Computed values

In experiments on unstrained CsPbBr3 (Pm-3m), the volume is 40.45 Å³/atom (diffraction). cubic cesium lead bromide [Pm-3m, No. 221] (-1.5% uniaxial strain along [001]) was studied in DFT-r2SCAN, where its volume equals 41.3 A^3/atom. Within PET-OMAD-S (machine-learned potential), K4NaLiB2P4 [Cm, No. 8] (at 3 GPa) is found to have a volume of 22.6 A^3/atom. Within DFT-PBEsol, ZrNbCAs [P3m1, No. 156] (remark: doubtful) is found to have a relative energy taking the P-3m1 atomic ordering with 10% unlike-species pairs as zero of 9.625 meV per atom. Within optPBE-vdW, ZnInAsTe [R3m] is found to have a volume of 30.1 A^3/atom.